Computed values

Calculations on Pb₃HfNb₂O₉ in Cmmm with WC yield a density of states within about 0.4 eV of the Fermi level of 0.310 states/eV per atom.
Experimentally, unstrained CuZn (Pm-3m) has a Poisson's ratio of 0.356 (298 K, adiabatic, Hill average of single-crystal elastic constants, ultrasonic). Experimentally, unstrained CuZn (beta-brass, Pm-3m) has a C44 of 82.2 GPa (single crystal, 298 K, ultrasonic pulsing). Calculations on CuZn in Pm3̄m (in the AuZn lattice) with WC yield an elastic constant C44 of 37.09 GPa and a Poisson's ratio (Hill average) of 0.326.
Calculations on FePtNi₂ in P2/m with MACE-MPA-0 (machine-learned potential) yield a bulk modulus of 215 GPa.
With DFT (PBEsol), we obtain for Sr₂BiTaO₆ in Amm2 a computed smallest direct gap of 1.566 eV.
Calculations on CoNiCu₂ in Imm2 with DFT (PBEsol) yield a formation energy of 0.1 eV/atom.
With DFT (PBEsol), we obtain for rock-salt InN in Fm-3m (+1.5% shear strain between [110] and [001]) a density of states at the Fermi level of 0.005 states/eV per atom, an energy relative to the unstrained cell of 1.094 meV/atom and a shear stress of 1.871 GPa.
With DFT (PBE), we obtain for B2 AlRh in Pm3̄m a bulk modulus of 196 GPa.
With r2SCAN meta-GGA, we obtain for MgCd₃Zn₄O₈ in Cm a computed smallest direct gap of 0.925 eV.
With DFT (PBEsol), we obtain for ordered Hf₀.₈Zr₀.₂N in R3̄m (+1% [112̄0] uniaxial strain, lateral dimensions fixed) a density of states within about 0.2 eV of the Fermi level of 0.331 states/eV per atom, an energy relative to the unstrained cell of 1.577 meV/atom and a uniaxial stress, positive in tension of 4.654 GPa.
With DFT (PBE), we obtain for ordered Hf₀.₇₅Ti₀.₂₅N in R3̄m (+2.4% biaxial strain in (101̄0), no Poisson relaxation) a mean distance to the nearest neighbour of 2.247 Å, a shortest distance from Hf to its first shell of neighbours of 2.241 Å and a longest distance from Hf to its first shell of neighbours of 2.306 Å.
With r2SCAN meta-GGA, we obtain for MnInGaO₄ in R3m (remark: not the ground state) a magnetic moment of 0.7 μB/atom.
With r2SCAN meta-GGA, we obtain for Lu2AgTl in Fm-3m (at 4.5 GPa) a density of states within about 0.2 eV of the Fermi level of 0.529 states/eV per atom and a mean Fermi velocity of 3.895 10⁵ m/s.
With DFT (PBEsol), we obtain for ordered W₀.₅Mo₀.₅N in Cc (+0.5% (010) biaxial strain) a volume of 10 Å³/atom.
With rev-vdW-DF2, we obtain for ZrPtS₄ in P2/m (-3% biaxial strain in (100), no Poisson relaxation) (remark: doubtful) an electron effective mass of 0.63 m_e.
Calculations on hcp Ru (+1% biaxial strain in (0001), no Poisson relaxation) with PET-OMat-S (machine-learned potential) yield a lowest optical phonon at the zone centre (negative if imaginary) of 188.6 cm⁻¹.
With DFT (PBE), we obtain for AgZrS₂ in R3m a lowest optical phonon at the zone centre (negative if imaginary) of 39.22 cm⁻¹.
Calculations on GaAl₂PAs₂ in I4̄m2 (+3% (001) biaxial strain) with r2SCAN meta-GGA yield a volume of 23 Å³/atom.
With CHGNet 0.3.0 (machine-learned potential), we obtain for ordered W₀.₅Mo₀.₅O₃ in P4cc (remark: doubtful) a lowest optical phonon at the zone centre (negative if imaginary) of -93.23 cm⁻¹.
Calculations on Ag6Ti2CrF18 in P-3m1 with r2SCAN meta-GGA yield a largest spin moment on one atom of 2.790 μB.
With PET-OMat-S (machine-learned potential), we obtain for W₃MoGeSi₇ in Amm2 (-3% (010) biaxial strain) a volume of 13 Å³/atom.
Calculations on TaVS₅ in I4mm with DFT (PBE) yield a density of states within about 0.2 eV of the Fermi level of 0.591 states/eV per atom.
As measured, HgS (F-43m) at ambient pressure has a volume of 25.05 Å³/atom (diffraction). Calculations on NaCl-type HgS (P = 6 GPa) with PET-OMat-S (machine-learned potential) yield a volume of 20 Å³/atom.
Calculations on GaAl₂Sb₂As in Imm2 with HSE06@PBE yield a computed smallest direct gap of 1.219 eV.
Calculations on Mg₂LaNbO₆ in Fm3̄m with DFT (PBEsol) yield a computed band gap of 0.3 eV.